Simulation summary

At the HSE06 level, rutile-type ZrO₂ shows a calculated bandgap energy of 5.26 eV. When ZrO2 (phase not stated) is measured, the band gap is 5.8 eV.

At the PBEsol level, beta-Si₃N₄ [P6₃/m, No. 176] (remark: doubtful) shows a formation energy per atom of -1.17 eV atom⁻¹. In the lab, it shows a formation enthalpy of -828 kJ/mol (powder, 298.15 K, fluorine combustion calorimetry).

According to HSE06, Ta₂ScYO₈ [Cm, No. 8] has a calculated bandgap energy of 5.27 eV.

According to PBE, a free-standing 2D crystal of Sb₃ScSe₂Te₄ (remark: doubtful) has an EA of 4.03 eV.

According to PBEsol, Ni₆Pd₃Fe₂Mn [Pm, No. 6] (+1.5% uniaxial strain along [001]) has a calculated bandgap energy of 0.00 eV.

According to PBE, spinel Cr₂FeS₄ (at 4 GPa) has a net spin moment of 0.29 Bohr magnetons per atom. Measurements on Cr2FeS4 (normal spinel, Fd-3m) at ambient pressure find a saturation moment per atom of 0.2686 μB (single crystal, 4.2 K, SQUID magnetometry).

According to LDA, ordered W₀.₅Mo₀.₅O₃ [Pm, No. 6] (+2.25% shear strain between [100] and [010]) has a calculated Eg^dir of 2.229 eV.

At the rSCAN level, WMoIrAg [Pmm2] shows a D(E) averaged from about 0.2 eV below to about 0.2 eV above EF of 0.635 states/eV per atom and an average Fermi velocity of 4.212 10⁵ m/s.

According to PET-OMAD-S (machine-learned potential), InLiO₂ [R3̄m, No. 166] (remark: without LO-TO splitting) has a highest Γ-point phonon frequency of 470 cm-1.

According to PET-OMat-S (machine-learned potential), Ni₂CoFe [Pmma, No. 51] has an incompressibility of 180 GPa.

At the PBE level, ordered Cd₀.₂₅Hg₀.₂₅Mg₀.₅Se [Pmm2, No. 25] (+4.5% shear strain between [010] and [100]) shows an energy relative to the unstrained structure of 1.638 meV per atom and a shear stress of 0.410 GPa.

At the PBEsol level, Al₃PAs₂ [Imm2, No. 44] (-0.5% uniaxial strain along [010]) shows a hole effective mass (harmonic mean over directions) of 0.272 m0, an energy relative to the unstrained structure of 0.206 meV per atom and a longitudinal stress in uniaxial tension (+) or compression (−) of -0.563 GPa.